Calculated properties

Q: What does GGA-PBEsol give for cubic double perovskite strontium zinc tungstate?
A: The average volume per atom is 12.4 Å³/atom.
When it is measured, the volume is 12.59 Å³/atom (diffraction).

Q: What does r²SCAN give for a (001) slab of scheelite-type yttrium vanadate (11.1-Å-thick slab)?
A: The surface energy σ is 0.84 J/m².

Q: What does GFN1-xTB (tight binding) give for ordered Sn0.2Si0.8C (R3m, rhombohedral)?
A: The bulk modulus is 199 GPa.

Task: estimate the GGA-PBE result for a (11-20) slab of AlV (P-6m2, hexagonal) (5.5-Å-thick slab).
Answer: density of states N(E) averaged over approximately E_F ± 0.2 eV 1.110 states/eV per atom

Q: What does HSE06@PBE give for a (110) slab of ordered In0.5Al0.5Sb (I-42d, tetragonal) (6.7-Å-thick slab)?
A: The conduction band minimum below the vacuum level is 4.45 eV.

Q: What does GW (G0W0 from PBE) give for ordered Al0.25In0.5Ga0.25P (P-42m, tetragonal)?
A: The calculated band-gap energy is 1.88 eV.
In the lab, Al0.25In0.5Ga0.25P (alloy, F-43m) shows a band gap of 2.25 eV (disordered alloy, at direct-indirect crossover composition).

Task: estimate the HSE06@PBE result for a (110) slab of zinc-blende gallium monoarsenide (F-43m, cubic) (18.1-Å-thick slab).
Answer: IP 5.24 eV
As measured, the (110) surface of GaAs (F-43m) has an ionisation energy of 5.5 eV (zinc blende, single crystal, (110) face, cleaved in UHV).

Task: estimate the r2SCAN+rVV10 result for arsenic at the selenium position (As_{Se}) in thorium oxide selenide (ThOSe) (P4/nmm, tetragonal) (1/8 substitution).
Answer: net spin magnetic moment per cell 1 μB and highest spin moment of any atom 0.411 μB